DFT results

| Formula | Symmetry | System | Functional | Atomic volume [Å3/atom] | expt. |
|---|---|---|---|---|---|
| wurtzite CdS | P63mc, no. 186 | uniaxially strained by -2% along [11-20] | vdW-DF-C09 | 25 | unstrained CdS (P63mc): volume = 25.12 Å³/atom (diffraction) |
| MgHfPtZn | F-43m | -1.5% biaxial strain in the (001) plane | DFT-PBEsol | 17 | - |
| ScMgLa2 | Pmm2, no. 25 | - | DFT-r2SCAN | 30 | - |
| YCoGa2 | Cmcm, no. 63 | - | MACE-MPA-0 (machine-learned potential) | 17 | - |
| zinc-blende MgSe | - | -1.2% (111) biaxial strain | r²SCAN+D3(BJ) | 25 | - |
| In3GaAlP5 | Cm, no. 8 | - | DFT-HSE06 | 23 | - |
| Ta2H | I41/amd, no. 141 | - | DFT-PBEsol | 12 | - |
| CsAgAsCl6 | C2, no. 5 | - | HSE03 | 35 | - |